Calculations on BaZnTiSe₄(100) in P4/nbm, #125 (slab thickness = 8.1 Å) with HISS yield an ionization potential (IP) of 6.74 eV.
With MS-PBEl, we obtain for ordered Cd₀.₂₅Zn₀.₇₅S₀.₇₅Se₀.₂₅(010) in Cm, #8 (slab thickness = 9.8 Å) an ionization potential (IP) of 6.01 eV.
Calculations on α-lead dioxide(010) in Pbcn, #60 (slab thickness = 5.9 Å) with r2SCAN yield an ionization potential (IP) of 7.68 eV.
With HLE17, we obtain for ZrRhAs(110) in F4̄3m, #216 (slab thickness = 8.5 Å) an ionization potential (IP) of 4.53 eV.
Calculations on ordered PbS₀.₅Se₀.₅(110) in I4₁/amd, #141 (slab thickness = 4.2 Å) with TASK yield an ionization potential (IP) of 4.87 eV.
With LDA, we obtain for ordered Cd₀.₇₅Hg₀.₂₅S₀.₅Se₀.₅(112̄0) in R3m, #160 (slab thickness = 6.3 Å) an ionization potential (IP) of 5.79 eV.
Calculations on a neutral sulfur-on-selenium antisite defect in a sheet of SnSSe (periodic cell with 24 atoms) with LDA yield an ionization potential (IP) of 6.52 eV.
Calculations on the (11-20) surface of Cd2Hg2STe3 in R3m (9.0 Å film) with HSEsol yield an ionization potential (IP) of 5.74 eV.
As measured, Sb2Se3 (orthorhombic, Pbnm setting, Pnma) has an ionisation energy of 5.13 eV ((100) face, XPS valence band edge and secondary electron cut-off). Calculations on the (010) facet of Sb₂Se₃ (antimony triselenide) in P2₁/m, #11 (slab thickness = 6.0 Å) with LDA yield an ionization potential (IP) of 5.91 eV.
Calculations on the (001) surface of TiGeO4 in P21/c (4.9 Å film) with AM05 yield an ionization potential (IP) of 6.74 eV.
With PBEsol, we obtain for lanthanum on the yttrium site in a sheet of YI₃ (yttrium iodide) (on 1 of 8 sublattice sites) an ionization potential (IP) of 6.54 eV.
With r2SCAN, we obtain for Li₂RaSnSe₄(100) in I4̄2m, #121 (slab thickness = 10.7 Å) an ionization potential (IP) of 6.13 eV.
With PBEsol, we obtain for Li₂SrSe₂(112̄0) in P3̄m1, #164 (slab thickness = 10.7 Å) an ionization potential (IP) of 4.84 eV.
Calculations on a (001) film of Ca2CdO3 (about 10 Å thick ({110} on the underlying cubic axes)) with rMGGAC yield an ionization potential (IP) of 3.40 eV.
Calculations on BeHg₄Te₅(010) in Cm, #8 (slab thickness = 4.5 Å) with HSE06 yield an ionization potential (IP) of 5.53 eV.
With r²SCAN+rVV10, we obtain for Cs₂ThCl₆(111) in Fm3̄m, #225 (slab thickness = 12.3 Å) an ionization potential (IP) of 7.38 eV.